When triclinic Al4B14Ba6O33 (space group #2) is calculated with PBE+D3, the V/N is 12.6 Å^3/atom. Experimentally, it has a volume of 12.44 Å³/atom (290 K, diffraction).
When monoclinic Hg3Se4Tl2 (space group #15) is calculated with RPBE (remark: it relaxed far from the starting structure), the ΔE_f is -0.21 eV per atom.